First-principles data

| compound | space group | system | theory | remark | result | experiment |
|---|---|---|---|---|---|---|
| Au6Ca2Sb | - | (10-10) slab, around 11 Å in thickness, indices relative to the ordered structure's axes, outermost Au exchanged for Cu | DFT (r2SCAN) | - | work function 3.60 eV | - |
| AlN6Sc3Y2 | Pm | - | HSE03 | - | calculated widest gap near the Fermi level 0.905 eV; calculated gap between filled and empty levels 0.905 eV | - |
| scheelite-type LuO4V | I4_1/a | - | DFT (r2SCAN) | - | volume 11.3 Å³/atom | LuO4V (I41/amd): volume = 12.80 Å³/atom (298 K, diffraction) |
| BiSe2 | P-1 | Sn_Bi, substituted fraction x = 1/12 | r²SCAN+D3(BJ) | doubtful: it includes the strain energy of another functional's geometry | substitution energy 0.43 eV | - |
| RuTlOCl4 | - | S substituting for Cl in a sheet, 1 in 16 | DFT-PBEsol | - | density of states within about 0.4 eV of the Fermi level 0.399 states/eV per atom | - |
| cubic Br3PbRb | Pm-3m | - | hybrid DFT (HSE06) | - | calculated band gap 2.32 eV | - |
| Al3As2P | P6_3mc | (10-10) surface plane, 10.3 Å thin film | r²SCAN+D3(BJ) | - | electron affinity 3.76 eV | - |
| Ir3ZnGa2 | P4/mmm | Cd substituting for Zn, 1 in 4 | DFT (r2SCAN) | - | density of states within about 0.4 eV of the Fermi level 0.193 states/eV per atom | - |
| AsCuSe | Pnma | (100) surface plane, 5.8 Å thin film | DFT-PBEsol | - | surface energy 0.40 J/m2 | - |
| AsNiZn | F-43m | V_As[0], 24 atoms per supercell | HSE03 | - | density of states within about 0.4 eV of the Fermi level 0.357 states/eV per atom | - |
| N4Nb2VZr | Imm2 | (100) surface plane, 5.9 Å thin film | DFT (r2SCAN) | - | work function 3.73 eV | - |
| TiTaO4 | P2/c | (010) surface, 5.6 Å film | hybrid DFT (HSE06) | - | calculated band gap 2.18 eV | - |
| Bi2In2Sb2Se9 | C2/m | - | r²SCAN+D4 | doubtful: it includes the strain energy of another functional's geometry | energy of formation -0.46 eV/atom | - |
| AgBiO8W2 | C2/m | V_O[0] (site 2 of 5), 24 atoms per supercell | DD-r²SCANH | - | calculated widest gap near the Fermi level 2.570 eV; calculated gap between filled and empty levels 2.570 eV | - |
| TiAl3-type Pd3Ta | - | Lu_Pd (site 1 of 2), substituted fraction x = 1/27 | DFT (r2SCAN) | - | substitution energy 1.19 eV | - |
| Pb3SeSn2Te4 | Imm2 | - | DFT-PBEsol | doubtful: the gap is so narrow that the bands may be inverted | hole mass (harmonic mean over directions) 0.085 m_e | - |